First-principles data

WMoS3Te (space group P3m1), -3% biaxial strain in the (0001) plane; LDA; energy difference ΔE with respect to the unstrained lattice 31.13 meV atom⁻¹; average in-plane stress (tensile positive) -9.187 GPa
h-WO3 (space group P6/mmm), under 8 GPa; LDA (remark: doubtful: it includes the strain energy of another functional's geometry); enthalpy difference with respect to the P4/ncc structure 119.3 meV atom⁻¹
CaLaSn6 (space group P4/mmm), +2% biaxial strain in the (110) plane; PET-OMAD-S (machine-learned potential); volume per atom 26.8 Å³/atom
ε-TiH2, +1% (110) biaxial strain, out-of-plane dimension fixed; PET-OMat-S (machine-learned potential); energy difference ΔE with respect to the unstrained lattice 1.007 meV atom⁻¹; average in-plane stress (tensile positive) 2.143 GPa
GaAlP2 (space group Cm); PBEsol; volume per atom 20.3 Å³/atom
LiRuGa2 (space group Fm-3m); PBEsol; density of states within about 0.2 eV of the Fermi energy 0.425 states/eV per atom; Fermi-surface average of vF 7.025 10⁵ m/s
CaCu2O4 (space group I4_1/a); BLYP+D3; CBM effective mass 2.89 mₑ
BaSr2Zr3O9 (space group P-3m1); SevenNet-l3i5 (machine-learned potential); formation energy from the elements -3.20 eV atom⁻¹
GeSi2O6 (space group C222), uniaxially strained by +1% along [100], zero transverse strain; r2SCAN (remark: doubtful); hole eff. mass (directional harmonic avg.) 2.795 mₑ
ordered CdSe0.5Te0.5 (space group R3m), under biaxial strain of -1% in the (0001) plane; PET-OMAD-S (machine-learned potential); lowest optical phonon frequency at Γ (imaginary shown as negative) 27.10 cm-1
CdZnAsI (space group R3m); PBEsol+D3(BJ); formation energy from the elements -0.21 eV atom⁻¹
CaCdSn2 (space group P4/mmm), under biaxial strain of +1.2% in the (001) plane; PET-OMat-S (machine-learned potential) (remark: without LO-TO splitting); highest optical phonon frequency at Γ 184 cm-1
AlB3N2P2 (space group P3m1); rev-vdW-DF2; volume per atom 13.8 Å³/atom
KScO2 (space group R-3m), under biaxial strain of +1.6% in the (0001) plane; LDA; volume per atom 13.2 Å³/atom
rhombohedral CdTiO3, +2% (0001) biaxial strain, out-of-plane dimension fixed; PBEsol (remark: without LO-TO splitting); highest optical phonon frequency at Γ 643 cm-1 [observed: unstrained CdTiO3 (R-3): highest zone-centre phonon 694 cm⁻¹ (powder, Raman spectroscopy)]
Ge4S5Se3 (space group Pm); r2SCAN (remark: doubtful: it includes the strain energy of another functional's geometry); formation energy from the elements -0.21 eV atom⁻¹
VWS3Te (space group P3m1), at the lattice parameters of TaWS3Te; PBE; magnetic moment 0.13 Bohr magnetons per atom
K4LiInF8 (space group C2/m); LDA (remark: doubtful: it includes the strain energy of another functional's geometry); formation energy from the elements -2.91 eV atom⁻¹
Pb2Hg6SeSTe6 (space group R3m); PBEsol (remark: doubtful: the gap is so narrow that the bands may be inverted); hole eff. mass (directional harmonic avg.) 0.568 mₑ
Ba2PbSnO6 (space group P4/mmm), under biaxial strain of +1% in the (001) plane; PBEsol (remark: doubtful); density of states within about 0.2 eV of the Fermi energy 0.054 states/eV per atom
ordered GeSe0.5Te0.5, sheet, isotropic in-plane strain of +0.5%; LDA; computed E_gap 0.71 eV
NiRu (space group R-3m); r2SCAN (remark: doubtful: it includes the strain energy of another functional's geometry); formation energy from the elements 0.20 eV atom⁻¹
Sr2TiRuO6 (space group I4/m), -1.5% [001] uniaxial strain; PBEsol; lattice parameter a 5.529 Å; unit-cell parameter c 7.703 Å; calculated density 5.926 g/cc; ⟨dNN⟩ 2.082 Å; shortest center-to-vertex distance in the O coordination polyhedron 1.913 Å; maximum first-shell O–neighbour separation r_max 1.965 Å
ordered Zr0.5Ti0.5O2 (space group P2_1/m), under 6 GPa; r2SCAN (remark: doubtful: the cell's symmetry or starting geometry may have kept it from a lower structure); maximum first-shell Ti–neighbour separation r_max 2.163 Å; volumetric change -7.525 %